Simulation summary

| compound | space group | functional | remark | result | experimental value |
|---|---|---|---|---|---|
| monoclinic K2LiBP2 | P2_1/c, monoclinic | DFT-HSE06 | - | calculated electronic band gap 2.37 eV | - |
| hexagonal AcAgSn | P6_3/mmc, hexagonal | DFT-r2SCAN | - | α²F-weighted log-average phonon energy from r2SCAN 9.0 meV; λ⟨ω²⟩ (r2SCAN) 13 meV² | - |
| CaC4O4 | C2/m | DFT-r2SCAN | - | calculated electronic band gap 2.58 eV | - |
| monoclinic La2Ni2Cl | C2/m, monoclinic | DFT-r2SCAN | - | formation enthalpy -1.01 eV atom⁻¹ | - |
| rhombohedral Na2AlO2 | R-3m, rhombohedral | r2SCAN+rVV10 | - | density ρ 2.81 g/cm^3; ΔE vs. competing phases 133 meV per atom; cohesive energy 4.48 eV atom⁻¹; electronic density of states at the Fermi level N(E_F) 0.07 per eV per atom | - |
| rhombohedral Zr3BeC3 | R3m, rhombohedral | DFT-PBE | - | formation enthalpy -0.74 eV atom⁻¹ | - |
| tetradymite Bi2Te2S | - | DFT-HSE06 | - | calculated electronic band gap 1.00 eV | band gap 0.22 eV (polycrystal, from the Seebeck coefficient against temperature) |
| hexagonal KSnP | P6_3mc, hexagonal | r2SCAN+rVV10 | - | density ρ 3.60 g/cm^3; ΔE vs. competing phases -43 meV per atom; cohesive energy 3.11 eV atom⁻¹ | - |
| NbO2Br | P4/nmm | r2SCAN+rVV10 | - | average volume per atom 20.6 Å³/atom | - |
| trigonal ZrTeI | P3m1, trigonal | vdW-DF3-opt2 | - | total magnetic moment per atom 0.00 Bohr magnetons per atom | - |
| cubic Ir2FeAl | Fm-3m, cubic | DFT-r2SCAN | - | density ρ 14.34 g/cm^3; ΔE vs. competing phases 6 meV per atom; cohesive energy 6.24 eV atom⁻¹; electronic density of states at the Fermi level N(E_F) 0.50 per eV per atom | - |
| hexagonal Sr2Mg3Al | P6_3/mmc, hexagonal | DFT-r2SCAN | - | width of the energy window where the principal components of Re ε differ in sign 0.00 eV; CIE 1976 a,b chroma 4; L* 83; color coordinate a* 1; b* color value (+ yellow, − blue) -4; minimum plasma energy over polarizations 2.79 eV | - |
| cubic RbEuCl3 | Pm-3m, cubic | r2SCAN+rVV10 | - | highest magnetic moment on any atom 6.83 μB; net magnetization 0.47 T; energy change from FM to the most stable non-FM ordering 1 meV per magnetic atom | - |
| trigonal Li3YSb2 | P-3m1, trigonal | DFT-r2SCAN | - | average volume per atom 21.4 Å³/atom | - |
| rhombohedral Li2Tm3PS4 | R3m, rhombohedral | DFT-r2SCAN | - | average volume per atom 21.6 Å³/atom | - |
| MnCl3 | R-3c | r2SCAN+rVV10 | - | highest magnetic moment on any atom 4.00 μB; net magnetization 0.55 T; energy change from FM to the most stable non-FM ordering 31 meV per magnetic atom | - |
| rhombohedral In6WO12 | R-3, rhombohedral | DFT-r2SCAN | - | total magnetic moment per atom 0.00 Bohr magnetons per atom | - |
| Mg6TiAlB4 | P-6m2 | DFT-r2SCAN | - | flat-surface solar absorptance 19 %; −ε′/ε″ (532 nm) 1.22; power reflection coefficient at 532 nm 77 %; luminous transmittance in daylight (10 nm film) 24 % | - |
| trigonal AcMgSnH | P3m1, trigonal | DFT-HSE06 | - | calculated direct band gap 0.98 eV | - |
| cubic K4Mg4H3F9 | Pm-3n, cubic | DFT-r2SCAN | - | calculated direct band gap 7.29 eV | - |
| cubic RaAc3Bi4 | Pm-3m, cubic | r2SCAN+rVV10 | - | density ρ 8.59 g/cm^3; ΔE vs. competing phases 103 meV per atom; cohesive energy 4.03 eV atom⁻¹; electronic density of states at the Fermi level N(E_F) 0.55 per eV per atom | - |
| rhombohedral TlNbI6 | R-3, rhombohedral | r2SCAN+rVV10 | - | static ε_r 42.0 | - |
| tetragonal beryllium fluoride | P4_12_12, tetragonal | r2SCAN+rVV10 | without LO-TO splitting | highest Γ-point phonon frequency 902 cm⁻¹ | - |
| tetragonal Sr3Pd2 | P4/mbm, tetragonal | r2SCAN, for the best-conducting or the mean polarisation | above a zero of ε1 at 0.20 eV that is too damped to count | energy of the lowest-lying plasmon mode for the most conducting or the mean polarization 6.84 eV | - |